DFT results

DFT-PBEsol predicts that a (0 0 1) slab of wolframite-type MgWO4 (No. 13) (9.9 Å film) has an avg. NN distance rNN of 1.853 angstrom, an extent of the slab's atomic coordinates along the surface normal of 9.332 angstrom and a minimum interatomic distance of 1.767 angstrom.
DFT-PBE gives a (11-20) slab of hexagonal NiCu (No. 187) (6.2 Å film) a magnetic moment of 0.23 Bohr magnetons per atom.
DFT (LDA) gives a (1 1 0) slab of tetragonal Ti2AgIn (No. 99) (7.0 Å film) an avg. NN distance rNN of 2.727 angstrom, an extent of the slab's atomic coordinates along the surface normal of 5.223 angstrom and a minimum interatomic distance of 2.602 angstrom.
DFT (r2SCAN) predicts that a gallium-on-germanium substitution in α-cristobalite GeO2 (No. 92) (25% Ga) has a total spin moment ms of the cell of 1 μ_B and a max. atomic spin moment ms of 0.155 μ_B.
r2SCAN+rVV10 gives an isolated sheet of monoclinic WMoSSe3 (No. 8) (2 layers) (remark: doubtful) an electron affinity of 4.29 eV.
DFT-PBEsol gives orthorhombic Ca3GeS (No. 74) an average volume per atom of 27.5 Å3/atom.
HSE06+D3(BJ) predicts that W3S4Se2 (Cm) has a computed band gap of 1.36 eV.
DFT-PBE predicts that a (1 1 0) slab of B2 AlPt (8.7 Å film) (remark: doubtful: it includes the strain energy of another functional's geometry) has an E_surf of 1.06 J/m^2.
PBE+D3(BJ) predicts that an isolated sheet of monoclinic HfSn2Se6 (No. 12) (1 layer) has an ionization potential of 5.82 eV.
DFT (LDA) gives a neutral missing magnesium atom in trigonal MgZn2Se3 (No. 156) (24-atom cell, from the pure elements) (remark: doubtful: it includes the strain energy of another functional's geometry) a defect formation energy of 4.65 eV.
PBE+D3(BJ) gives a neutral missing selenium atom (site 1 of 3) in monoclinic Hf2Se3Te (No. 11) (24-atom cell) a mean outward relaxation of the nearest neighbours around the defect of 0.055 angstrom and a largest displacement of a host atom of 0.088 angstrom.
DFT-PBE gives the (11-20) surface of Al3P2As (P3m1) (3.9 Å film) an electron affinity of 3.74 eV.
DFT-PBE predicts that cubic SrTiO3 (No. 221) has a mean clamped-ion dielectric constant of 6.337, a polarization-averaged long-wavelength refractive index of 2.517 and a signed birefringence (nε − nω) of 0.000. Experiment gives it an electronic permittivity of 6.2 (from n squared) and a refractive index of 2.38 (cubic, at 656.3 nm). Experiment gives SrTiO3 (phase not stated) a size of the birefringence of 0.001 (single crystal, 99% 18O-substituted, ferroelectric, approximate low-temperature maximum, zero field, rotating analyzer).
DFT (LDA) predicts that a (1 0 0) slab of orthorhombic Zr2SiGe (No. 31) (5.7 Å film) has a computed band gap of 0.00 eV.
hybrid DFT (HSE06) predicts that a slab cut parallel to the (001) plane of MgO (about 10 Å thick) has a computed band gap of 4.97 eV.
DFT-PBE predicts that the (10-10) surface of hcp Ni (P63/mmc) (17.2 Å film) has a magnetic moment of 0.65 Bohr magnetons per atom.
DFT (LDA) gives an antimony-on-tellurium substitution in orthorhombic Mg2SeTe (No. 31) (1 in 8) (remark: doubtful: the moment doesn't fit the electron count, so bands are partly filled on this k-mesh) a total spin moment ms of the cell of 0.851 μ_B and a max. atomic spin moment ms of 0.194 μ_B.
SevenNet-l3i5 (machine-learned potential) gives a neutral H interstitial in Ag (Fm-3m) (27-atom cell, from the pure elements) a defect formation energy of 0.50 eV.
DFT (LDA) predicts that a neutral Ge-on-Si antisite in GeSiS2Se2 (C2) (30-atom cell, from the pure elements) has a defect formation energy of 0.81 eV.
hybrid DFT (HSE06) predicts that an isolated sheet of SnTiSe4 has an electron work function of 5.84 eV.
DFT-PBEsol gives a (1 1 1) slab of bcc Au (17.8 Å film) an E_surf of 1.22 J/m^2. In the lab, Au (Fm-3m) shows a mean surface energy of 1.41 J/m² (near melting point).
DFT (LDA) predicts that a (0 1 0) slab of monoclinic HfZrO4 (No. 14) (4.8 Å film) (remark: doubtful: it includes the strain energy of another functional's geometry) has an E_surf of 1.52 J/m^2.
DFT-PBE gives a (11-20) slab of trigonal Ga2AlN3 (No. 156) (6.4 Å film) an electron affinity of 3.96 eV.
SevenNet-l3i5 (machine-learned potential) gives a neutral monovacancy (site 1 of 2) in graphite (C) (No. 194) (36-atom cell, from the pure elements) (remark: doubtful: it includes the strain energy of another functional's geometry) a defect formation energy of 7.40 eV.
DFT (r2SCAN) predicts that a (10-10) slab of hexagonal PtTe (No. 194) (18.3 Å film) has a computed band gap of 0.00 eV. When bulk PtTe (R-3m) is measured, the band gap is 0 eV (a metal, no gap).
r2SCAN+D3(BJ)-ATM predicts that a (1 1 0) slab of tetragonal BSbO4 (No. 141) (4.4 Å film) has an electron affinity of 6.31 eV.
PBE+D3(BJ) predicts that a neutral gallium-on-selenium antisite (site 1 of 2) in 3R-GaSe (52-atom cell) has a mean outward relaxation of the nearest neighbours around the defect of 0.088 angstrom and a largest displacement of a host atom of 0.172 angstrom.
MACE-MPA-0 (machine-learned potential) gives SnSi2S5O (P1) an enthalpy of formation of -0.78 eV per atom.
DFT-PBEsol predicts that a tellurium-on-bromine substitution in a sheet of Ge2PBr (1 in 8) has a unit-cell edge length a of 3.725 angstrom, a b of 4.441 angstrom, a thickness d from the bottommost to the topmost atom of 8.539 angstrom, an average of the 2 shortest interatomic distances from the doping site of 2.665 angstrom and a per-atom area change ΔA/A0 of 0.266 %.
HSE03 predicts that half-Heusler ZrCoBi has a computed band gap of 1.27 eV.
PBE+D3(BJ) gives an isolated sheet of monoclinic In3Se2S (No. 8) (1 layer) a computed band gap of 1.69 eV.
rVV10 gives a neutral Ge vacancy (site 2 of 5) in SiGe7 (Pmm2) (32-atom cell) (remark: doubtful) a total spin moment ms of the cell of 0.215 μ_B and a max. atomic spin moment ms of 0.017 μ_B.